DFT results

K3H2F (Immm), at 4.5 GPa / r²SCAN (remark: without LO-TO splitting) / maximum zone-center phonon frequency (no LO-TO splitting): 842 1/cm
Cu2Ga2Ge (P-3m1) / MACE-MPA-0 (machine-learned potential) (remark: without LO-TO splitting) / maximum zone-center phonon frequency (no LO-TO splitting): 164 1/cm
CaCo2SiGa (I4mm) / MACE-MPA-0 (machine-learned potential) (remark: without LO-TO splitting) / maximum zone-center phonon frequency (no LO-TO splitting): 322 1/cm
Na2HfTeO6 (R-3) / PBEsol (remark: without LO-TO splitting) / maximum zone-center phonon frequency (no LO-TO splitting): 838 1/cm
Ca4As2BrI (R-3m), +3% shear strain between [11-20] and [1-100] / PBEsol (remark: without LO-TO splitting) / maximum zone-center phonon frequency (no LO-TO splitting): 235 1/cm
Ni2PtGe3 (P4/mmm) / PBEsol (remark: without LO-TO splitting) / maximum zone-center phonon frequency (no LO-TO splitting): 197 1/cm
AlIn4As5 (I-4) / r²SCAN (remark: without LO-TO splitting) / maximum zone-center phonon frequency (no LO-TO splitting): 334 1/cm
AlB2P2Sb (P3m1) / r²SCAN (remark: without LO-TO splitting) / maximum zone-center phonon frequency (no LO-TO splitting): 701 1/cm
SnPbSe2 (P4/mmm), +1.6% biaxial strain in the (001) plane / PET-OMAD-S (machine-learned potential) (remark: without LO-TO splitting) / maximum zone-center phonon frequency (no LO-TO splitting): 93 1/cm
LuGeTe3 (P-31m) / r²SCAN+D3(BJ) (remark: without LO-TO splitting) / maximum zone-center phonon frequency (no LO-TO splitting): 296 1/cm
V3Hf3C2N4 (P3m1) / MACE-MPA-0 (machine-learned potential) (remark: without LO-TO splitting) / maximum zone-center phonon frequency (no LO-TO splitting): 554 1/cm
tantalum arsenide (TaAs) (P-62m) / r²SCAN (remark: without LO-TO splitting) / maximum zone-center phonon frequency (no LO-TO splitting): 282 1/cm [experimental value: TaAs (non-centrosymmetric body-centred tetragonal, I41md): highest zone-centre phonon = 260.9 cm⁻¹ (single crystal, 300 K, polarized Raman scattering)]
NiSi (P63/mmc) / HSE06 (remark: without LO-TO splitting) / maximum zone-center phonon frequency (no LO-TO splitting): 368 1/cm [experimental value: NiSi (Pnma): highest zone-centre phonon = 398 cm⁻¹ (film, Raman scattering at room temperature)]
ScCo2Al (Fm-3m), on the lattice of ScCo2Sn / PET-OMat-S (machine-learned potential) (remark: without LO-TO splitting) / maximum zone-center phonon frequency (no LO-TO splitting): 255 1/cm
Ge3S5Se (Cm), +3% biaxial strain in the (001) plane / optB88-vdW (remark: without LO-TO splitting) / maximum zone-center phonon frequency (no LO-TO splitting): 354 1/cm
Sn4Ga2Pt2SrBa (Amm2) / PBEsol (remark: without LO-TO splitting) / maximum zone-center phonon frequency (no LO-TO splitting): 212 1/cm